| Formula | Space group | System | Theory | Remark | Result | expt. |
|---|---|---|---|---|---|---|
| YRh<sub>2</sub>B<sub>2</sub>C | I4/mmm | at 20 GPa | DFT-PBEsol | without LO-TO splitting | maximum zone-center phonon frequency (no LO-TO splitting) 1421 1/cm | - |
| BaMgIn<sub>3</sub> | I-4m2 | at 3 GPa | DFT-PBEsol | - | computed band gap E<sub>g</sub> 0.00 eV | - |
| Mn<sub>2</sub>Al<sub>2</sub>Si | P-3m1 | - | DFT-PBEsol | - | bulk modulus B<sub>0</sub> 139 GPa | - |
| SrV<sub>2</sub>MoO<sub>8</sub> | C2/m | -1.5% biaxial strain in the (010) plane | MACE-MPA-0 (machine-learned potential) | - | volume 15.6 Å³ per atom | - |
| Cs<sub>2</sub>SiS<sub>3</sub> | C2/m | +2% uniaxial strain along [100] | DFT-HSE06 | - | computed band gap E<sub>g</sub> 4.05 eV | - |
| Hf<sub>4</sub>Ru<sub>5</sub>Zn | P4/mmm | at 15 GPa | r2SCAN+SOC | - | computed band gap E<sub>g</sub> 0.00 eV | - |
| WMo2O8 | P-3m1 | +3% biaxial strain in the (001) plane | DFT (LDA) | - | D(E) averaged from about 0.4 eV below to about 0.4 eV above E<sub>F</sub> 0.318 states/eV per atom | - |
| Bi<sub>4</sub>Te<sub>2</sub>S | R-3m | - | vdW-DF-cx | - | volume 31.7 Å³ per atom | - |
| marcasite iron ditelluride | - | - | DFT-r2SCAN | - | volume 21.1 Å³ per atom | volume = 21.44 Å³/atom (diffraction) |
| ZrIr<sub>6</sub>Al | P4/mmm | - | DFT-r2SCAN | - | formation enthalpy -0.59 eV/atom | - |
| Sc<sub>4</sub>Li<sub>4</sub>Te<sub>7</sub>Se | R3m | - | DFT (LDA) | doubtful: the gap is so narrow that the bands may be inverted | harmonic average of the effective mass of holes over crystal directions 0.232 m0 | - |
| MgPbS<sub>2</sub> | Pmc2<sub>1</sub> | - | DFT-HSE06 | - | formation enthalpy -0.97 eV/atom | - |
| NbW<sub>7</sub> | P4/mmm | at 4 GPa | DFT-r2SCAN | - | volume change -1.292 % | - |
| CoNi<sub>3</sub>SiGe | P3m1 | - | MS2 | doubtful: it includes the strain energy of another functional's geometry | formation enthalpy -0.32 eV/atom | - |
| PuCoC<sub>2</sub> | Amm2 | +1.5% biaxial strain in the (001) plane | DFT-PBEsol | - | volume 11.9 Å³ per atom | - |
| hcp lutetium | - | +1.5% uniaxial strain along [11-20], other dimensions held | DFT-r2SCAN | - | D(E) averaged from about 0.2 eV below to about 0.2 eV above E<sub>F</sub> 1.655 states/eV per atom; Fermi velocity averaged over the Fermi surface 3.021 10⁵ m/s; ΔE vs. the undeformed cell 1.956 meV per atom; uniaxial stress (+ tensile, − compressive) 1.358 GPa | - |